{"formula": "tetragonal Mn2Sb", "sg": "P4/nmm", "xc": "BLYP", "a [Å]": 4.027, "c-axis lattice parameter [Å]": 6.591, "observed": "a = 4.1 Å"}
{"formula": "rock-salt FRb", "sg": "Fm-3m, no. 225", "xc": "HSE06+D3", "a [Å]": 5.575, "observed": "a = 5.63 Å (NaCl structure, x-ray diffraction)"}
{"formula": "As3Ir", "sg": "Im-3, no. 204", "xc": "B3LYP", "a [Å]": 8.618, "observed": "a = 8.467 Å"}
{"formula": "Co3Lu", "sg": "R-3m, no. 166", "xc": "RPBE", "a [Å]": 4.991, "c-axis lattice parameter [Å]": 24.252, "observed": "a = 4.955, c = 24.101 Å (PuNi3 type, X-ray diffraction)"}
{"formula": "La3Si2", "sg": "P4/mbm", "xc": "r2SCANh", "a [Å]": 7.967, "c-axis lattice parameter [Å]": 4.478, "observed": "a = 7.87, c = 4.5 Å"}
{"formula": "CSnTi2 MAX phase", "xc": "r2SCAN", "a [Å]": 3.167, "c-axis lattice parameter [Å]": 13.723, "observed": "a = 3.163, c = 13.679 Å (211 MAX phase)"}
{"formula": "AlSb", "sg": "F-43m, no. 216", "xc": "PBE", "a [Å]": 6.226, "observed": "a = 6.136 Å (sphalerite, 298 K)"}
{"formula": "AgTi2", "sg": "I4/mmm, no. 139", "xc": "r2SCAN-L", "a [Å]": 2.933, "c-axis lattice parameter [Å]": 12.023, "observed": "a = 2.95 Å (MoSi2 type (C11b))"}
{"formula": "sulvanite Cu3NbS4", "sg": "P-43m, no. 215", "xc": "BEEF-vdW", "a [Å]": 5.578, "observed": "a = 5.501 Å (powder XRD)"}
{"formula": "double perovskite Ba2O6TaY", "sg": "Fm-3m, no. 225", "xc": "r2SCAN", "a [Å]": 8.458, "observed": "a = 8.435 Å (diffraction)"}
{"formula": "rock-salt SrTe", "xc": "revPBE+D3", "a [Å]": 6.600, "observed": "a = 6.65 Å (rock salt)"}
{"formula": "In2S6Zn3", "sg": "P3m1, no. 156", "xc": "BLYP", "a [Å]": 3.987, "c-axis lattice parameter [Å]": 19.001, "observed": "a = 3.87, c = 18.9 Å (diffraction)"}